Formula & Space group & Case & Method & Remark & Result & experiment \\
\hline
PdSr$_2$O$_3$ & Immm & - & HSE & - & calculated minimum vertical gap between the valence and conduction bands 2.29 eV & - \\
BaHfB$_2$O$_6$ & R$\bar{3}$ & - & HSE & - & HSE06 lattice thermal conductivity along the most conductive direction at 300 K 3.34 W/mK & - \\
La2RhBr2 & P-3m1 & temperature: 300 & r2SCAN+D4 & - & relative weight of four-phonon processes in the scattering of heat-conducting phonons at 300 K (r2SCAN Boltzmann transport) 9.2 %; phonon mean free path at which the normalized cumulative κ$_L$ reaches 0.5 (BTE with r2SCAN, T = 300 K) 12.0 nm & - \\
triple perovskite barium cobalt tantalate & - & - & r2SCAN+U & - & crystal density 7.87 g cm⁻³; signed distance to the hull of all other phases (positive above) -62 meV per atom & - \\
hafnium silicon telluride (HfSiTe) & P4/nmm & - & r2SCAN, for the best-conducting or the mean polarisation & above a zero of ε1 at 1.43 eV that is too damped to count & E$_{pl}$ of the lowest plasmon mode (best-conducting or average polarization) 18.66 eV & - \\
KDyS2 & R-3m & - & r²SCAN & - & average volume per atom 25.8 A^3/atom & volume = 25.68 Å³/atom (294 K, diffraction) \\
LiI & P63mc & - & G0W0 with spin-orbit coupling & - & calculated electronic band gap 6.45 eV & LiI (P63mc): optical gap = 6.12 eV (film, exciton spectrum) \\
dysprosium fluorosulfide (DySF) & P4/nmm & - & r2SCAN+rVV10 & - & crystal density 7.45 g cm⁻³; signed distance to the hull of all other phases (positive above) -38 meV per atom & density = 7.31 g/cm³ (tetragonal PbFCl type, X-ray density) \\
MoSi2-type PdTi$_2$ & I4/mmm & - & r2SCAN+rVV10 & - & bulk elastic modulus 157 GPa & - \\
SnMgCu$_2$Te$_4$ & I$\bar{4}$2m & - & derived from AMSET without the carriers' screening of phonons (r2SCAN's bands fitted to HSE06's, with spin-orbit coupling), and from the phonons' Boltzmann equation (r2SCAN+rVV10) & - & peak p-type ZT at 900 K with the lattice thermal conductivity scaled from 300 K 1.23 & - \\
foordite (tin niobate) & - & - & strained cells' levels (r2SCAN, without spin-orbit coupling) & - & hole deformation potential 3.8 eV & - \\
CdC2O4 & P21/c & - & r2SCAN+rVV10 & - & total magnetic moment per atom 0.00 μB/atom & - \\
ilmenite potassium metaantimonate & - & - & r2SCANh & - & total magnetic moment per atom 0.00 μB/atom & - \\
Sr2CoTeO6 & R-3 & - & HSE06, on the structure from r2SCAN+U & - & electronic dielectric constant 3.79 & - \\
stannite copper zinc germanium sulfide & - & (001) face & r²SCAN & - & surface energy γ 0.49 J/m^2 & - \\
CuAu-I AlGaAs$_2$ & - & wavelength: 589 & HSE06 with independent particles & - & electronic dielectric constant ε$_∞$ (HSE06, IPA) 8.81 & - \\